At the GGA-PBEsol level, Sc2YLi3S3Te3 (P31m, trigonal) (biaxial ε∥ = -0.8%, (10-10) plane) shows a V/N of 23.8 Å³/atom. According to r²SCAN+D3(BJ), Cu2SbNS8 (C2, monoclinic) has a density of 3.100 g/cm3, an average nearest-neighbor distance ⟨dNN⟩ of 2.047 Å, an a-axis lattice constant of 12.30 Å, a b-axis length of 8.702 Å, a c of 5.405 Å and a conventional unit cell angle β of 106.0 deg. According to r2SCAN meta-GGA, NiTa2 (Fmmm, orthorhombic) has a V/N of 15.4 Å³/atom. Experiment gives NiTa2 (I4/mcm) a volume of 15.69 Å³/atom (diffraction). At the GGA-PBEsol level, SnSrAg2Cl6 (R3, rhombohedral) shows a CBM effective mass of 1.13 mₑ.